DFT-LDA run on InAlSb2 (Pmc21) finished: calculated E_gap = 0.57 eV
PBE0@PBE run on monoclinic GaAlO3 finished: calculated E_gap = 5.50 eV; vs measured: GaAlO3 (alloy, R-3c): band gap 6.45 eV (film, XPS energy-loss onset)
LDA (VWN) run on InGaSe2 (P-6m2) finished: calculated E_gap = 0.27 eV
PBE0@PBE run on SnHfO4 (Cmmm) finished: calculated E_gap = 4.66 eV
r2SCAN meta-GGA run on LuMn2Si2 (#139) finished: calculated E_gap = 0.00 eV
HSE06+D3(BJ) run on SrBi2Se4, 2D sheet finished: calculated E_gap = 1.84 eV
AM05 run on Cs2Ba2Cl5Br (#65) finished: calculated E_gap = 4.66 eV
GFN1-xTB (tight binding) run on rutile TiO2 (#136), -1.5% isotropic strain within the (110) plane finished: calculated E_gap = 1.49 eV; vs measured: unstrained TiO2 (rutile, P42/mnm): band gap 3.0 eV (bulk)
DFT (PBE) run on BaSrZr2O6 (Imm2) (remark: doubtful: the cell may not be fully relaxed) finished: calculated E_gap = 3.23 eV
DFT (PBEsol) run on SnGeSi8C10 (Pm) finished: calculated E_gap = 0.93 eV
DFT (PBE) run on geikielite (MgTiO3) (#148), 10 GPa finished: calculated E_gap = 3.73 eV; vs measured: MgTiO3 (R-3) at ambient pressure: band gap 3.7 eV (298 K)
HSE06@PBE run on ordered W0.75Mo0.25O3 (#107) finished: calculated E_gap = 2.01 eV
r2SCANh run on Sc2InGaO6 (#164), -0.75% axial strain in the [0001] direction finished: calculated E_gap = 3.33 eV
DFT (PBE) run on In2PtBi2 (#15), +2.4% isotropic strain within the (001) plane finished: calculated E_gap = 0.00 eV
PBEsol0 run on rock-salt PbSe finished: calculated E_gap = 1.38 eV; vs measured: band gap 0.28 eV (cubic, 298 K)
HSE06 hybrid DFT run on ordered In0.75Ga0.25N (#160) finished: calculated E_gap = 0.82 eV
GLLB-SC run on HfZrTi2O8 (#21), +1% isotropic strain within the (100) plane finished: calculated E_gap = 4.40 eV
revTPSS run on ZrTi3O8 (P-4m2) finished: calculated E_gap = 2.17 eV
HSE06@PBE run on ordered W0.5Mo0.5Se2, 2D sheet, in the WMoS4 lattice finished: calculated E_gap = 1.86 eV
HSE06+D3(BJ)-ATM run on Y2Sc3Al2InN8 (Pmm2) finished: calculated E_gap = 1.74 eV
HSE06@PBE run on AlAsS2Se2 (#81), -2% axial strain in the [110] direction finished: calculated E_gap = 1.97 eV
DFT (PBEsol) run on Se (#154), 4.5 GPa (remark: doubtful: the gap is so narrow that the bands may be crossed or inverted) finished: calculated E_gap = 0.02 eV; vs measured: Se (hexagonal, P3121) at ambient pressure: band gap 1.74 eV (300 K, direct)
HSE06@PBE run on Ruddlesden-Popper Sr2ZrO4, +0.8% isotropic strain within the (001) plane finished: calculated E_gap = 5.05 eV
DFT (PBE) run on B1 KCl finished: calculated E_gap = 5.05 eV; vs measured: band gap 8.7 eV